Computed values

HSE06 predicts that Sm5TaMoO12 (C2, #5) (remark: 4f levels left out) has a calculated least direct gap of 2.48 eV. HSE06 predicts that Al6O3(PO4)4 (C2, #5) has a calculated least direct gap of 7.02 eV. HSE06 predicts that hexagonal YSF has a calculated least direct gap of 4.37 eV. HSE06 gives In7Sb3Te6 (F222, #22) a calculated least direct gap of 0.75 eV, a density of 5.47 g/cm³ and an energy above competing phases of 29 meV/atom. HSE06+D3 gives NdBiOS2 (P4/nmm) (remark: 4f levels left out) a calculated least direct gap of 1.11 eV. r2SCAN+U+rVV10 gives cubic Cs2CuSbCl6 a calculated least direct gap of 2.41 eV. HSE06 gives HfSnO4 (P-421m, #113) a calculated least direct gap of 4.42 eV and a calculated band gap with spin-orbit coupling of 4.42 eV. rev-vdW-DF2 predicts that Rb2LiSbF6 (Fm-3m) has a calculated least direct gap of 4.55 eV. HSE06 gives CaW6O12 (R-3) a calculated least direct gap of 2.23 eV. HSE06 gives Ti2Ta2O9 (I41/amd) a calculated least direct gap of 3.76 eV. HSE06 predicts that pyrite-type PtAs2 has a calculated least direct gap of 1.44 eV. HSE06 predicts that calciborite (CaB2O4) (Pccn) has a calculated least direct gap of 7.93 eV. PBE0 predicts that Mg2Mo3O8 (P63mc) has a calculated least direct gap of 3.81 eV and a density of 5.46 g/cm³. HSE06 predicts that ZnGaAlS4 (I-4) has a calculated least direct gap of 4.08 eV. r2SCAN predicts that Pt2P2S3 (C2/c, #15) has a calculated least direct gap of 1.74 eV. HSE06 predicts that Co2O3 (R-3c) has a calculated least direct gap of 3.80 eV, a density of 6.58 g/cm³ and an energy above competing phases of 87 meV/atom. As measured, Co2O3 (phase not stated) has a density of 5.18 g/cm³ (288 to 298 K). HSE06 predicts that Zn4Ta2O9 (P-3c1) has a calculated least direct gap of 4.90 eV, a calculated band gap with spin-orbit coupling of 4.80 eV, a density of 7.73 g/cm³ and an energy above competing phases of 49 meV/atom. HSE06 predicts that CuGeAsS (R3m, #160) has a calculated least direct gap of 0.34 eV, a calculated band gap with spin-orbit coupling of 0.34 eV, a density of 4.97 g/cm³ and an energy above competing phases of -32 meV/atom. HSE06 gives LiGaO2 (Pna21) a calculated least direct gap of 5.09 eV and a calculated band gap with spin-orbit coupling of 5.09 eV. In experiments on it, the band gap is 5.6 eV (orthorhombic) and the band gap is 5.6 eV (powder, optical band gap). HSE06 gives MgZnS2 (P-4m2, #115) a calculated least direct gap of 3.76 eV, a density of 2.99 g/cm³ and an energy above competing phases of 22 meV/atom. HSE06+D3 predicts that AlS (R3m, #160) has a calculated least direct gap of 3.27 eV, a density of 2.35 g/cm³ and an energy above competing phases of 77 meV/atom. HSE06 gives ZnInSbTe (R3m, #160) a calculated least direct gap of 1.03 eV. HSE06 gives Ba2AuAs (Fm-3m, #225) a calculated least direct gap of 1.23 eV. HSE06 predicts that Sc3GaZr3O12 (R3, #146) has a calculated least direct gap of 5.31 eV and a calculated band gap with spin-orbit coupling of 5.28 eV.